DFT results

[DD-RSH-CAM] AlSiCN (P3m1): calculated E_gap = 4.9 eV
[WC] Be3CdSe2Te2 (C2): calculated E_gap = 2.3 eV
[vdW-DF-cx] BaSn2S3 (C2/c): calculated E_gap = 1.6 eV
[LDA] MnPd2PtO6 (Cmmm): calculated E_gap = 0.0 eV
[WC] La2SnN (R-3m), on the lattice of Y2SnN: calculated E_gap = 0.0 eV
[PBEsol] LuBiV2O8 (I-4m2): calculated E_gap = 2.6 eV
[HSE06] ordered Cd0.75Zn0.25Se (I-42m): calculated E_gap = 1.6 eV
[TASK] TiPtSi (F-43m), +3% biaxial strain in the (110) plane: calculated E_gap = 0.9 eV
[rVV10] ordered Sn0.25Ge0.75Te (P3m1): calculated E_gap = 0.0 eV
[optB88-vdW] MgSc2HfN4 (P2/m), +1% uniaxial strain along [100]: calculated E_gap = 0.0 eV
[evGW0@r2SCAN] Sr3BPO3 (P6_3/mmc): calculated E_gap = 3.6 eV
[HISS] ScAgGa (Cmcm): calculated E_gap = 0.0 eV
[LDA] Si3GeSn2 (I-4m2), +3% biaxial strain in the (001) plane: calculated E_gap = 0.0 eV
[HSE06] CdZn2S2Te (P3m1): calculated E_gap = 1.2 eV
[HSE06] Ba2Ni3S5 (Cmmm): calculated E_gap = 0.0 eV
[r2SCAN] hcp Hf (P63/mmc), -1% biaxial strain in the (10-10) plane: calculated E_gap = 0.0 eV [measured: unstrained Hf (P63/mmc): band gap 0 eV (a metal, no gap)]